First-principles data

DFT-PBEsol run on YAl₅N₆ in P2/m, No. 10 finished: average nearest-neighbor distance at the 6-coordinate Al site = 2.085 angstrom
DFT-PBE run on SnSrHf₂O₆ in Amm2, No. 38 finished: E_form = -2.9 eV atom⁻¹
DFT-PBEsol run on AgTe₃ in Im3̄m, No. 229 finished: E_form = 0.0 eV atom⁻¹
rVV10 run on SiGe in P3m1, No. 156 finished: cell volume per atom = 22 Å^3/atom
MS2 run on HfVSe4, sheet finished: net spin moment = 0.2 μB per atom
DFT-PBE run on La₂FeVO₆ in P4/mmm, No. 123 finished: calculated density = 6.717 g/cm^3, average nearest-neighbour interatomic distance = 2.089 angstrom, lattice constant a = 3.839 angstrom, lattice constant c = 8.063 angstrom, average nearest-neighbor distance at the 6-coordinate Fe site = 1.968 angstrom
DFT-PBEsol run on Ca₂ZrTiO₆ in P4mm, No. 99 finished: lowest optical phonon frequency at Γ (imaginary shown as negative) = 92.92 cm-1, relative permittivity εr (electronic contribution, averaged over directions) = 4.633, long-wavelength refractive index n∞ averaged over polarisation directions = 2.152, birefringence Δn (ne − no) = -0.089
MACE-MPA-0 (machine-learned potential) run on ScAlO₃ in R3̄c, No. 167 finished: cell volume per atom = 10 Å^3/atom; vs experiment: ScAlO3 (Pnma): volume 9.30 Å³/atom (293 K, diffraction)
PET-OMat-S (machine-learned potential) run on Pt₃Fe in P4/mmm, No. 123, uniaxial [100] strain of +1.6%, laterally clamped finished: energy relative to the unstrained structure = 3.220 meV atom⁻¹, stress along the uniaxial loading direction (positive for tension) = 4.303 GPa
MEAM (force field) run on CoCu in P6̄m2, No. 187 finished: lowest optical phonon frequency at Γ (imaginary shown as negative) = 128.6 cm-1
DFT-PBEsol run on willemite-II Si₃N₄, biaxial ε∥ = +1.2%, (111) plane finished: cell volume per atom = 10 Å^3/atom; vs experiment: unstrained Si3N4 (P63/m): volume 10.40 Å³/atom (295 K, diffraction)
DFT-PBEsol run on w-BN in P63mc, +2% biaxial strain in the (11-20) plane, other dimensions held finished: lowest optical phonon frequency at Γ (imaginary shown as negative) = 463.2 cm-1, relative permittivity εr (electronic contribution, averaged over directions) = 4.693; vs experiment: unstrained BN (phase not stated): electronic permittivity 4.5 (optical dielectric constant)
DFT-PBE run on Nb₃MoCN₃ in Pmm2, No. 25 finished: E_form = -0.7 eV atom⁻¹
DFT-PBEsol run on TiSiC₂ in P3m1, No. 156 finished: calculated density = 3.577 g/cm^3, average nearest-neighbour interatomic distance = 1.937 angstrom, lattice constant a = 3.182 angstrom, lattice constant c = 10.58 angstrom, average nearest-neighbor distance at the 4-coordinate Ti site = 2.001 angstrom
r2SCAN+rVV10 run on NbB₂ in P6/mmm, No. 191, constrained to the VB₂ lattice finished: bulk elastic modulus = 595 GPa
DFT-PBEsol run on Nb₂O₅ in Cmmm, No. 65, uniaxially strained by +2% along [001] (remark: doubtful) finished: conduction-band effective mass = 0.38 mₑ; vs experiment: unstrained Nb2O5 (phase not stated): electron mass 3 m_e (density-of-states)
DFT-PBEsol run on NaMg₄LaAs₄ in P2/m, No. 10 finished: theoretical minimum direct energy gap = 0.834 eV
rev-vdW-DF2 run on Sn₄C₃Ge in P3m1, No. 156, uniaxially strained by -0.75% along [0001] finished: near-Fermi-level density of states (DOS, window half-width ≈ 0.2 eV) = 0.214 states/eV per atom
GW (G₀W₀@PBE) run on GaAlB₂N₄ in Cm, No. 8, biaxial ε∥ = -3%, (100) plane finished: theoretical bandgap = 5.5 eV
DFT (LDA) run on SnSi₅ in P3m1, No. 156 finished: cell volume per atom = 22 Å^3/atom
DFT-PBEsol run on TaMoCN in P3m1, No. 156 finished: E_form = -0.6 eV atom⁻¹
DFT-PBE run on LuNiZn in Pnma, No. 62 finished: cell volume per atom = 17 Å^3/atom
TPSS run on Mg₂SnSiN₄ in I4̄, No. 82 finished: conduction-band effective mass = 0.25 mₑ
PET-OMat-S (machine-learned potential) run on PtNi₃Ge₂Si₂ in Pm, No. 6 finished: bulk elastic modulus = 145 GPa
DFT-r2SCAN run on cubic SrZrO₃, at 5 gigapascals finished: theoretical minimum direct energy gap = 4.244 eV
DFT-PBE run on GeSi₃O₈ in C2/m, No. 12 finished: conduction-band effective mass = 0.48 mₑ
DFT-PBE run on SnSiGe₂ in P3m1, No. 156 finished: cell volume per atom = 26 Å^3/atom
DFT (LDA) run on NbPCl in R3m, No. 160 finished: cell volume per atom = 20 Å^3/atom
DFT-PBE run on CsCrP2Se7 in C2, +1% uniaxial strain along [100], other dimensions held finished: largest local magnetic moment (spin contribution) = 2.848 Bohr magnetons, energy relative to the unstrained structure = 0.452 meV atom⁻¹, stress along the uniaxial loading direction (positive for tension) = 0.477 GPa
PET-OMat-S (machine-learned potential) run on In5GaN6 in Pm finished: bulk elastic modulus = 124 GPa
vdW-DF-cx run on WMoSe6 in Amm2 finished: E_form = 0.0 eV atom⁻¹
MACE-MPA-0 (machine-learned potential) run on Si₂CO₆ in C2, No. 5 finished: lowest optical phonon frequency at Γ (imaginary shown as negative) = 132.5 cm-1